| compound | space group | system | theory | remark | result | observed |
|---|---|---|---|---|---|---|
| ScAlO3 | R32 | at 4 GPa | DFT (LDA) | - | electron effective mass m* 1.78 m0 | - |
| InAgOSe | I2_12_12_1 | - | DFT-PBE | - | density 6.070 g/cm^3; average nearest-neighbor distance 2.325 Å; a-axis lattice constant 5.390 Å; cell parameter along the b axis 6.139 Å; length of lattice vector c 10.50 Å; average of the 4 shortest interatomic distances from the O site 2.295 Å | - |
| Ga2SeS | - | sheet | DFT-PBEsol | doubtful | IP 6.15 eV | - |
| MoReO6 | P4mm | - | DFT-r2SCAN | - | lowest optical-branch frequency at the BZ center (negative for an imaginary mode) -32.55 cm^-1 | - |
| AlGaInAs3 | P3m1 | - | AM05 | - | bulk modulus K 63 GPa | - |
| Cs2Te3 | Cmc21 | +1.5% shear strain between [100] and [010] | HSE06@PBE | - | calculated lowest direct band-gap energy E_dir 1.158 eV | - |
| La2O3 | Pbcn | - | PET-OMat-S+D3(BJ) (machine-learned potential) | - | volume 17.0 A^3/atom | La2O3 (Ia-3): volume 18.62 Å³/atom (diffraction) |
| PZT 50/50 | P4mm | (001)-plane biaxial strain: +2.4% | DFT-PBEsol | - | harmonic mean of the directional hole effective masses 0.552 m0 | - |